rubidium hexafluoroantimonate (Fm-3m, no. 225) was studied in PBEsol+D3(BJ), where its calculated E_gap equals 5.61 eV.
Nb5Mo intermetallic (Cmmm, no. 65) was studied in PBEsol, where its frequency of the lowest Γ-point optical mode (negative values denote imaginary frequencies) equals 120.8 cm-1.
ZnMoN2 (P63/mmc) (+1% biaxial strain in the (0001) plane) was studied in HSE06, where its calculated E_gap equals 0.98 eV.
Within PBEsol, Be2SSe (P-4m2, no. 115) ((100) in-plane biaxial strain of +2%, no out-of-plane cell relaxation) is found to have a strain energy of 7.558 meV per atom and a mean in-plane stress σ∥ (positive = tensile) of 4.044 GPa.
Pt2GeSi (Pmn21, no. 31) (constrained to the Ni2GeSi lattice) was studied in r2SCAN, where its avg. NN distance rNN equals 2.350 Å and its average Pt-site bond length (10 nearest neighbors) equals 2.519 Å.
Al5As3Bi2 (R3m, no. 160) (constrained to the Al5As3Sb2 lattice) was studied in r2SCAN, where its frequency of the lowest Γ-point optical mode (negative values denote imaginary frequencies) equals 30.43 cm-1.
GeTeSe (P3m1, no. 156) was studied in PBEsol, where its average volume per atom equals 23.6 Å³ per atom.
Within MS2, Ti2MoPd intermetallic (Fm-3m, no. 225) is found to have an average volume per atom of 15.3 Å³ per atom.
the hafnium titanium selenide HfTiSe4 (Pmn21, no. 31) was studied in PBEsol, where its Debye characteristic temperature from elastic data equals 250.8 K.
Within PBEsol, LiMgTeI (R3m) is found to have a single-crystal elastic constant C33 of 33.16 GPa, a single-crystal elastic constant C44 of 5.96 GPa, a ν_VRH of 0.353, a polycrystalline P-wave velocity of 3.062 km s⁻¹, a polycrystalline shear wave velocity of 1.458 km s⁻¹ and a Debye characteristic temperature from elastic data of 152.6 K.
K2ZnSnBi2 intermetallic (P3m1, no. 156) was studied in PBEsol, where its ρ equals 5.028 g/cm^3, its avg. NN distance rNN equals 3.073 Å, its cell parameter a equals 4.588 Å, its cell parameter along the c axis equals 12.32 Å and its average Zn-site bond length (3 nearest neighbors) equals 2.658 Å.
Sc2BiSbSe2 (P4mm, no. 99) was studied in r2SCAN, where its average volume per atom equals 25.1 Å³ per atom.
Within RPA@r2SCAN, InHBrI (R3m, no. 160) (remark: doubtful: it includes the strain energy of another functional's geometry) is found to have a formation energy of -0.12 eV atom⁻¹.
MgZn5S5Se (P3m1, no. 156) was studied in CAM-B3LYP, where its calculated E_gap equals 5.58 eV.
FeCo3Pd2 intermetallic (P2/m, no. 10) (constrained to the FeCo3Ni2 lattice) was studied in mTASK, where its total magnetic moment per atom equals 1.54 μ_B/atom.
Within optB88-vdW, Ru4PtAl5 intermetallic (P4/mmm, no. 123) (constrained to the Co4PtAl5 lattice) is found to have an electronic DOS in a window of about ±0.2 eV centered on the Fermi energy of 0.498 states/eV per atom.
Within HSE06, the potassium gold selenide KAuSe2 (P4/mbm, no. 127) (-1% (100) biaxial strain) is found to have a calculated minimum direct band gap of 2.033 eV, a strain energy of 1.125 meV per atom and a mean in-plane stress σ∥ (positive = tensile) of -0.636 GPa.
Within HSE06, ScTeH (P-6m2, no. 187) (remark: without LO-TO splitting) is found to have a highest-frequency Γ mode without LO–TO splitting of 801 cm-1.
4Hb-tantalum disulphide (P63/mmc, no. 194) (+1% (0001) biaxial strain) was studied in r2SCAN+D3(BJ)-ATM, where its average volume per atom equals 19.7 Å³ per atom. Experiment gives unstrained TaS2 (Fmm2) a volume of 35.06 Å³/atom (diffraction).
Within PBEsol, Nb5Mo3 (P4/mmm) (-2% biaxial strain in the (100) plane) is found to have a frequency of the lowest Γ-point optical mode (negative values denote imaginary frequencies) of 56.18 cm-1.
WPt2Cu intermetallic (P4/mmm, no. 123) was studied in LDA, where its formation energy equals -0.28 eV atom⁻¹.
SnBi2S2Te2 (R3m, no. 160) was studied in MACE-MPA-0 (machine-learned potential) (remark: doubtful: it includes the strain energy of another functional's geometry), where its formation energy equals -0.31 eV atom⁻¹.
Within PBEsol, MoSnS2Te2 (C2, no. 5) (remark: doubtful: it relaxed to a cell whose proportions differ from the given one's by over 8%) is found to have an average electron effective mass of 0.82 m_0.
Within PBEsol, PtRu intermetallic (R-3m, no. 166) is found to have a bulk resistivity at room temperature of 11.3 μΩ-cm.